DFT results

[r2SCAN meta-GGA] Zn2CdMg3Te6 (Cm, monoclinic): formation energy = -0.80 eV per atom
[r2SCAN meta-GGA] ordered In0.5Al1.5S0.5Te2.5 (Cm, monoclinic), P = 3 GPa: calculated band gap = 0.81 eV
[GGA-PBEsol] stannite-type InMn2CuSe4, uniaxial strain ∥ [110]: -0.5%: hole mass (harmonic mean over directions) = 2.632 m_e, largest spin moment on one atom = 3.997 μB, energy relative to the unstrained cell = 0.087 meV/atom, uniaxial stress, positive in tension = -0.238 GPa
[r2SCAN meta-GGA] LaAsO4 (I41/amd), -3% biaxial strain in the (001) plane: mean in-plane stress, positive in tension = -6.489 GPa
[MACE-MPA-0 (machine-learned potential)] InPtLaO6 (P312, trigonal): volume = 14.7 Å³ per atom
[PET-OMat-S (machine-learned potential)] Ni4Pt3Co (Imm2, orthorhombic): shear modulus (Hill average) = 86.32 GPa, Young's modulus (Hill average) = 226.7 GPa, Poisson's ratio (Hill average) = 0.313, longitudinal speed of sound in a polycrystal = 4.704 km/s, transverse speed of sound in a polycrystal = 2.455 km/s, elastic Debye temperature = 350.2 K
[MN12-SX] C8H14O4 (P1, triclinic), P = 1 GPa: calculated band gap = 6.87 eV
[r2SCAN+rVV10] MnAt2 (C2/m, monoclinic): mean electron effective mass = 0.73 electron masses
[GAM] CuMnSc2Si4 (Amm2, orthorhombic), using the Sc2MnCuGa4 cell parameters: density of states within about 0.2 eV of the Fermi level = 0.597 states/eV per atom, spin polarisation near the Fermi level = -2.31 %, largest spin moment on one atom = 2.229 μB
[HSE06+D3] ZrTeFI (P1, triclinic): volume = 25.4 Å³ per atom
[DFT-LDA] ScNaTe2 (P63/mmc, hexagonal): calculated band gap = 0.35 eV [expt.: ScNaTe2 (R-3m): band gap 1.2 eV (powder, optical absorption)]
[r2SCAN+SOC] Fe3Sn2Ge (P6/mmm), spins up-up-down (remark: doubtful): density of states within about 0.2 eV of the Fermi level = 0.873 states/eV per atom, energy relative to the parallel start = 339.0 meV per Fe atom
[GGA-PBEsol] Al2MnV (P4/mmm, tetragonal): volume = 13.3 Å³ per atom
[GGA-PBEsol] In2Ba3O6 (I4/mmm, tetragonal), uniaxial strain ∥ [100]: +0.75%: hole mass (harmonic mean over directions) = 0.942 m_e, energy relative to the unstrained cell = 0.161 meV/atom, uniaxial stress, positive in tension = 0.455 GPa
[HSE06 hybrid DFT] Nb2WTaSi4P4 (I4mm, tetragonal): calculated band gap = 0.00 eV
[v2-sregTM] Al5CuCo4 (R-3m, rhombohedral): density of states within about 0.2 eV of the Fermi level = 0.585 states/eV per atom